Calculated properties

Crystal & Symmetry & System & Functional & Result & lab value \\
\hline
MgCd$_3$S$_3$Se & Cm & - & DFT-PBEsol & ΔH$_f$ -0.8 eV per atom & - \\
UPS (100) & P4/nmm & 9.3 Å slab & PBEsol+D4 & computed electronic band gap 0.0 eV & bulk UPS (P4/nmm): band gap 0 eV (metallic, no gap) \\